DFT results

[rigid-ion Morse (force field)] Ba2SnO4 in I4/mmm, (001) surface, 20.2 Å film: surface energy per unit area = 0.62 J/m2
[DFT (PBE)] Mg7Ti in P-6m2, silver substitutional on magnesium (AgMg) (site 1 of 3), 1 of 21 replaced (remark: doubtful): cell spin magnetic moment = 4.941 μ_B
[DFT-LDA] Sr2TiSnO6 in Fm-3m (remark: doubtful: it includes the strain energy of another functional's geometry): ΔH_f = -3.03 eV per atom
[DFT (PBEsol)] HfZr3O8 in Pmm2, neutral O vacancy (site 6 of 6), 24-atom cell, from the pure elements: energy of formation = 6.00 eV
[SevenNet-l3i5 (machine-learned potential)] MgO2Zn in P3m1, neutral vacant zinc site (VZn), in-plane strain: +1.5% biaxial, plane: (0001), cell size: 36 atoms, μ_i = μ_i(pure element): energy of formation = 5.53 eV
[SCAN] GeN8Si5 in Pm (remark: doubtful: it includes the strain energy of another functional's geometry): energy of mixing ΔE_mix (reference states: Ge3N4 and Si3N4, both in space group P63/m) = 10.79 meV atom⁻¹
[DFT (PBEsol)] N3NbTa2(10-10) surface in P-62m, 13.5 Å thick film: vacuum work function = 4.69 eV
[DFT-LDA] Fe(110) surface in Im-3m, 13.6 Å thick film (remark: doubtful): near-Fermi-level density of states (DOS, window half-width ≈ 0.2 eV) = 1.167 states/eV per atom
[optB88-vdW] C2N3Ti5(100) surface in C2/m, 13.4 Å thick film (remark: doubtful: the k-mesh, or the interpolation on it, may be too coarse): near-Fermi-level density of states (DOS, window half-width ≈ 0.2 eV) = 0.321 states/eV per atom
[DFT (PBE)] HfS8Sn3 in C2/m, isolated sheet, thickness of 2 layers: electron affinity χ = 6.04 eV
[DFT (PBEsol)] CuNaO in I4/mmm: crystallographic density D_x = 3.810 g/cm³, average nearest-neighbour interatomic distance = 1.999 angstrom, lattice parameter a = 8.732 angstrom, c lattice constant = 4.689 angstrom, avg. distance from Na to its 4 NNs = 2.359 angstrom; vs expt.: a = 8.861, c = 4.666 Å (diffraction)
[r2SCAN meta-GGA] Fe4Ni(110) surface in I4/m, 8.9 Å thick film: near-Fermi-level density of states (DOS, window half-width ≈ 0.2 eV) = 0.838 states/eV per atom, degree of spin polarisation around E_F = -68.66 %, highest spin moment of any atom = 3.143 μ_B
[r2SCAN meta-GGA] Hf5ZrCN5 in P1, O substituting for C, 1 in 4: near-Fermi-level density of states (DOS, window half-width ≈ 0.4 eV) = 0.281 states/eV per atom
[DFT (PBEsol)] NbSe2, isolated sheet, biaxial strain ε_∥ = +2.4%: lattice parameter a = 3.503 angstrom, thickness d from the bottommost to the topmost atom = 3.289 angstrom
[PBE+D3(BJ)] AlGa2N3 in Cm, neutral vacant gallium site (VGa) (site 4 of 4), 24 atoms per supercell: cell spin magnetic moment = 3 μ_B, highest spin moment of any atom = 0.627 μ_B
[r2SCAN meta-GGA] CsCl-type AlCo: near-Fermi-level density of states (DOS, window half-width ≈ 0.2 eV) = 0.359 states/eV per atom, average v_F = 3.266 10⁵ m/s
[SevenNet-l3i5 (machine-learned potential)] AlInO3 in R3c: lowest optical-branch frequency at the BZ center (negative for an imaginary mode) = 145.3 cm-1
[RPBE] 21R-CSi, boron substitutional on carbon (BC) (site 1 of 7), dopant: B, 14.3% (remark: doubtful): cell spin magnetic moment = 0.117 μ_B, highest spin moment of any atom = 0.059 μ_B
[DFT (PBE)] AlO3Sc(11-20) surface in R3m, 11.2 Å thick film: electron affinity χ = 2.57 eV
[PET-OMAD-S (machine-learned potential)] AlAsIn3Sb3 in Amm2: ΔH_f = -0.09 eV per atom
[DFT (PBE)] PtCuAl4 in I422: near-Fermi-level density of states (DOS, window half-width ≈ 0.4 eV) = 0.353 states/eV per atom
[DFT (PBEsol)] Hf3O8Zr in Pmm2, neutral vacant hafnium site (VHf) (site 2 of 2), 24 atoms per supercell: highest spin moment of any atom = 0.434 μ_B
[PBE+D3] AlAs3GaIn(010) surface in Imm2, 8.2 Å thick film: IP = 5.00 eV
[DFT (PBEsol)] CLi4N3PSi in Amm2: V/N = 16.2 Å³ per atom
[PBE+D3] GeHg2O4 in Fddd: electron effective mass m* = 0.44 m0
[DFT (PBEsol)] clausthalite (PbSe), neutral vacant lead site (VPb), 32 atoms per supercell (remark: doubtful): cell spin magnetic moment = 0.000 μ_B
[SevenNet-0 (machine-learned potential)] InNiSbZn in P3m1: V/N = 19.6 Å³ per atom
[PET-OMat-S (machine-learned potential)] LaBi3Se4 in Pm-3m: V/N = 29.6 Å³ per atom
[MACE-MPA-0 (machine-learned potential)] Mg3O4Zn in Pm, neutral vacant oxygen site (VO) (site 2 of 4), 32 atoms per supercell, pure elements as reference: energy of formation = 5.92 eV
[DFT (PBE)] MnS in Fm-3m (remark: doubtful: it includes the strain energy of another functional's geometry): ΔH_f = -0.39 eV per atom; vs expt.: MnS (alabandite, Fm-3m): formation enthalpy -49 kcal/mol (298 K)
[r2SCAN meta-GGA] ClK in Immm, neutral vacant chlorine site (VCl), -1% biaxial strain in the (110) plane, 32-atom supercell: cell spin magnetic moment = 1 μ_B, highest spin moment of any atom = 0.017 μ_B
[DFT (PBEsol)] GaPd2 in Pnma: near-Fermi-level density of states (DOS, window half-width ≈ 0.4 eV) = 0.378 states/eV per atom